First-principles data

[HSE06@PBE] GeSi₅ (Imm2, orthorhombic), (1 0 0) surface, film thickness: 3.9 Å, termination: H: theoretical minimum direct energy gap = 2.870 eV
[HSE06@PBE] Bi₄Se₅Te (C2/m, monoclinic), two-dimensional structure, 1 monolayer: theoretical minimum direct energy gap = 1.868 eV
[PBE0@PBE] germanium oxide, (101) surface slab, thickness ≈ 7 Å, Se substituted for the outermost O: theoretical minimum direct energy gap = 2.135 eV
[HSE06@PBE] thallium hexachlorostannate (Fm3̄m, cubic): theoretical minimum direct energy gap = 3.732 eV
[DFT-LDA] chalcopyrite MgSiAs2 (I-42d), (110) surface, 10.5 Å film: theoretical minimum direct energy gap = 0.897 eV [experiment: bulk MgSiAs2 (I-42d): band gap = 1.83 eV]
[HSE06 hybrid DFT] Pb2SeTe (R-3m): theoretical minimum direct energy gap = 0.878 eV [experiment: PbSe0.5Te0.5 (alloy, Fm-3m): band gap = 0.3 eV (300 K, optical gap)]
[DFT (PBE)] YSc₂N₃ (Immm, orthorhombic), (0 1 0) surface, slab thickness = 4.7 Å: theoretical minimum direct energy gap = 0.546 eV
[vdW-DF-cx] molybdic oxide-II, two-dimensional structure, 2-layer: theoretical minimum direct energy gap = 2.402 eV [experiment: MoO3 (orthorhombic alpha-MoO3, Pnma): smallest direct gap = 3.2 eV (nanostructure, diffuse reflectance spectroscopy)]
[PBEsol+D3(BJ)] BaAg₂SnS₄ (I222, orthorhombic), (0 0 1) surface, slab thickness = 4.2 Å: theoretical minimum direct energy gap = 1.958 eV
[DFT-LDA] Janus PtSSe, two-dimensional structure, 2-layer: theoretical minimum direct energy gap = 0.839 eV
[revPBE+D3(BJ)] Al₅As₄Sb (R3m, rhombohedral): theoretical minimum direct energy gap = 0.791 eV
[HSE06@PBE] ilmenite-type zinc metagermanate (R3̄, rhombohedral): theoretical minimum direct energy gap = 4.474 eV
[optB88-vdW] beta-gallium sesquiselenide, (0 1 0) surface, slab thickness = 5.8 Å: theoretical minimum direct energy gap = 1.545 eV [experiment: bulk Ga2Se3 (β, Cc): band gap = 1.98 eV (300 K, electrical)]
[PBE+D3(BJ)] rhombohedral tetraaluminium tricarbide: theoretical minimum direct energy gap = 1.970 eV
[DFT (PBE)] clinopyroxene magnesium metagermanate (C2/c, monoclinic), (0 0 1) surface, slab thickness = 10.2 Å: theoretical minimum direct energy gap = 2.735 eV [experiment: bulk MgGeO3 (Pbca): optical gap = 5.68 eV (polycrystal, 295 K, diffuse reflectance)]
[r2SCAN meta-GGA] Sc₅InN₆ (C2/m, monoclinic): theoretical minimum direct energy gap = 0.919 eV
[HSE06@PBE] low cristobalite (silicon(IV) oxide), (0 0 1) surface, slab thickness = 8.8 Å: theoretical minimum direct energy gap = 5.595 eV [experiment: bulk SiO2 (P42/mnm): optical gap = 8.75 eV (single crystal, 290 K, optical absorption threshold)]
[DFT (PBEsol)] wurtzite GaN (P63mc): theoretical minimum direct energy gap = 1.875 eV [experiment: band gap = 3.4 eV (wurtzite, at Γ)]
[PBEsol+D3(BJ)] tetradymite-type Sb₂SeTe₂ (R3̄m, rhombohedral), two-dimensional structure, 1 monolayer: theoretical minimum direct energy gap = 0.981 eV [experiment: bulk Sb2SeTe2 (R-3m): band gap = 0.34 eV (296 K, optical transmission)]
[HSE06 hybrid DFT] In₃PAsSb (Imm2, orthorhombic), (1 0 0) surface, slab thickness = 8.7 Å: theoretical minimum direct energy gap = 1.266 eV
[HSE06 hybrid DFT] SnGeTe₂ (Cm, monoclinic), (0 1 0) surface, slab thickness = 4.3 Å: theoretical minimum direct energy gap = 1.042 eV
[HSE06@PBE] InGaAlP3 (Cm), (010) surface, 8.0 Å film: theoretical minimum direct energy gap = 2.321 eV
[DFT (PBE)] diamond (carbon), (1 1 1) surface, film thickness: 16.4 Å, termination: H (remark: doubtful): theoretical minimum direct energy gap = 3.791 eV [experiment: bulk C (diamond, Fd-3m): smallest direct gap = 7.3 eV]
[DFT-LDA] Sc4InN5 (C2/m): theoretical minimum direct energy gap = 1.273 eV